First-principles data

When a (100) slab of tetragonal strontium silver arsenide (SrAg₂As₂) (P4/nmm, tetragonal) (6.6 Å thin film) is calculated with LDA, the density of states within about 0.2 eV of the Fermi level is 0.494 states/eV per atom.
We ran r2SCAN+D3(BJ) on a freestanding sheet of monoclinic In₄TeSeS₂ (Cm, monoclinic) (2-layer slab) and found that its cleavage energy is 0.2 J/m².
Experimentally, Pd (Fm-3m) has a plasma energy of 5.46 eV (Drude fit by eye to infrared optical constants). When Pd (Fm-3m) is calculated with revTPSS, the Drude plasma energy (mean over directions) is 7.048 eV and the resistivity times mean free path, ρλ (mean over directions) is 4.415 10⁻¹⁶ Ω m².
When orthorhombic cadmium zinc tin oxide (CdZnSnO₄) (Imma, orthorhombic) is calculated with SevenNet-0 (machine-learned potential), the volume is 13 Å³ per atom.
We ran PBEsol on rhombohedral hafnium zirconium selenide (HfZr₄Se₁₀) (R3̄m, rhombohedral) and found that its lattice constant a is 4.950 Å and its lattice constant c is 44.91 Å.
When monoclinic scandium indium gallium nitride (Sc₃InGaN₅) (Cm, monoclinic) is calculated with PBEsol, the theoretical band gap is 1.4 eV.
We ran PBEsol on orthorhombic calcium cadmium oxide (Ca₄CdO₅) (Immm, orthorhombic) (remark: doubtful) and found that its hole mass (harmonic mean over directions) is 1.458 m_e.
When the monoclinic Al₃PAsSb(010) surface (Cm, monoclinic) (8.2 Å thin film) is calculated with PET-OMAD-S+D3(BJ) (machine-learned potential), the surface energy is 1.0 J/m².
In the lab, SiO2 (amorphous) shows a mean surface energy of 0.259 J/m² (296 K, surface in air, HF solution calorimetry). When a (001) slab of stishovite (SiO₂) (4.0 Å thin film) is calculated with PBE+D4, the surface energy is 3.4 J/m².
When Ni6AuCu2Sn3 (P-3m1) is calculated with MACE-MPA-0 (machine-learned potential) (remark: without LO-TO splitting), the highest zone-center phonon frequency is 207 cm⁻¹.
When a freestanding sheet of hexagonal gallium sulfide (GaS) (P6₃mc, hexagonal) (3-layer slab) is calculated with LDA, the electron affinity is 4.0 eV.
Experimentally, bulk GeO2 (rutile, P42/mnm) has a band gap of 4.68 eV. When the rutile GeO₂(001) surface (P4₂/mnm, tetragonal) (5.8 Å thin film) is calculated with HSE06@PBE, the theoretical band gap is 3.9 eV.
When orthorhombic tungsten iridium oxide (WIr₃O₈) (Cmmm, orthorhombic) is calculated with r2SCAN+rVV10, the density of states within about 0.4 eV of the Fermi level is 0.417 states/eV per atom.
We ran r²SCAN on monoclinic HgCd₂Mg₂TeSe₄ (C2, monoclinic) and found that its theoretical smallest direct gap is 1.413 eV.
We ran r2SCAN+rVV10 on a freestanding sheet of tetragonal tin lead oxide (SnPb₃O₄) (I4mm, tetragonal) (2-layer slab) and found that its theoretical band gap is 1.8 eV.
When trigonal Pb-Al compound PbAl₂ (P3̄m1, trigonal) is calculated with MACE-MPA-0 (machine-learned potential), the volume is 23 Å³ per atom.